1. wurtzite cadmium monoxide: hybrid DFT (HSE06) cell volume per atom 16.3 Å³ per atom [experiment: CdO (Fm-3m): volume = 12.94 Å³/atom (diffraction)]
2. Ga4BAs5 (I-4m2), +1% uniaxial strain along [100]: hybrid DFT (HSE06) c-axis length 27.83 angstrom, ρ_calc 5.250 g/cm^3, mean distance to the closest neighbouring atom 2.369 angstrom, minimum first-shell distance around B 2.229 angstrom, longest B–X distance (X = first-shell neighbor) 2.245 angstrom, average transverse strain -0.204 %
3. Hf2WPd (Cmmm): WC average DOS within approximately ±0.4 eV of the Fermi level 0.697 states/eV per atom
4. ScZrTi2As2 (I4mm), on the lattice of ScZrTi2Sb2: MACE-MPA-0 (machine-learned potential) lowest zone-center optical phonon frequency (negative if imaginary) 87.15 cm⁻¹
5. zinc-blende aluminium arsenide (F-43m), -2% biaxial strain in the (111) plane: DFT (r2SCAN) cell volume per atom 22.2 Å³ per atom [experiment: unstrained AlAs (F-43m): volume = 22.67 Å³/atom (diffraction)]
6. RbLi2BiBr3Cl3 (P1), +1% biaxial strain in the (100) plane: MS-PBEl calculated bandgap energy 3.86 eV
7. FeIr3 (Fmmm): MACE-MPA-0 (machine-learned potential) highest Γ-point phonon frequency of the simulation cell 203.1 cm⁻¹
8. ordered Mg0.5Zn0.5O (P-4m2): B3LYP calculated bandgap energy 4.10 eV [experiment: Mg0.5Zn0.5O (alloy): band gap = 4.5 eV (film)]
9. ordered Mg0.6Zn0.4Se (I-4m2), +1% uniaxial strain along [110]: DFT (PBEsol) lowest zone-center optical phonon frequency (negative if imaginary) 46.08 cm⁻¹, average electronic part of the relative permittivity 5.684, directionally averaged long-wavelength refractive index 2.384
10. ordered In0.2Al0.8As0.4Sb0.6 (Cm): PET-OMAD-S+D3(BJ) (machine-learned potential) Debye temperature ΘD from the average sound velocity 269.8 K
11. ordered MgS0.25Se0.75 (Cm): hybrid DFT (HSE06) calculated smallest valence-to-conduction band gap at the same k-point 3.693 eV
12. ScRh3B2 (P6/mmm): SOGGA (remark: without LO-TO splitting) ω_max(Γ) 671 cm⁻¹